DFT results

formula; symmetry; system; functional; remark; result; measured
hafnia (HfO₂); Pca2₁, no. 29; -3% biaxial strain in (001), no Poisson relaxation; r2SCAN0; -; calculated minimum vertical band gap 7.347 eV; unstrained HfO2 (monoclinic, P21/c): smallest direct gap = 5.61 eV (powder, 300 K, diffuse reflectance)
RhInSn; Ima2, no. 46; -; hybrid DFT (HSE06); -; "density of states within about 0.4 eV of the Fermi energy 0.376 states/eV per atom; highest zone-center phonon frequency of the computed cell 228.1 1/cm; excess enthalpy over a mechanical mixture of I4/mcm RhSn₂ and I4/mcm RhIn₂ 5.873 meV atom⁻¹"; -
ordered ZnSe₀.₂₅Te₀.₇₅; Pmm2, no. 25; -; N12; without LO-TO splitting; top zone-centre optical mode 203 1/cm; -
HfTi₂; P6/mmm, no. 191; -; rev-vdW-DF2; -; lowest zone-center optical phonon frequency (negative if imaginary) 131.3 1/cm; -
CoC₂N₂SeS; Cm, no. 8; -; rVV10; doubtful; heat of formation 0.1 eV atom⁻¹; -
ordered AgIn₀.₇₅Ga₀.₂₅O₂; P-3m1, no. 164; -; PET-MAD-S 1.6 (machine-learned potential); -; "c44 8.18 GPa; VRH Poisson's ratio 0.391"; -
TaTiCo₄Al₄; Cmmm, no. 65; -; hybrid DFT (HSE06); -; calculated band gap 0.0 eV; -
MnFe2In; Fm-3m; -; DFT (r2SCAN); "not the ground state; doubtful"; lowest zone-center optical phonon frequency (negative if imaginary) -237.3 1/cm; -
NaIrSe₂; R-3m, no. 166; -; DFT (PBEsol); doubtful; "⟨ε_∞⟩ 12.59; polarization-averaged long-wavelength refractive index 3.548"; -
KIrSe2; R3m; -; DFT (PBEsol); -; electron effective mass 0.33 mₑ; -
tantalum tetratelluride (TaTe₄); P4/mcc, no. 124; +3.38% [110]/[001] shear strain; PET-OMat-S (machine-learned potential); -; lowest zone-center optical phonon frequency (negative if imaginary) 64.06 1/cm; -
CsIn₂; Imma, no. 74; -; DFT (LDA); -; heat of formation -0.2 eV atom⁻¹; -
SrPbAlNbO6; F-43m; -; DFT (LDA); -; average volume per atom 12 A^3/atom; -
SrPb₂S₃; P-3m1, no. 164; -; DFT (PBEsol); -; "c13 44.76 GPa; c33 86.50 GPa; c44 47.43 GPa; VRH Poisson's ratio 0.267; polycrystalline longitudinal sound velocity 3.992 km s⁻¹; polycrystalline transverse sound velocity 2.251 km s⁻¹"; -
delta-AuSn; P6₃/mmc, no. 194; +1% [0001] uniaxial strain; DFT (PBEsol); without LO-TO splitting; top zone-centre optical mode 154 1/cm; -
carbon diselenide (CSe₂); Cmce, no. 64; at a pressure of 4.5 GPa; DFT (LDA); -; average volume per atom 20 A^3/atom; -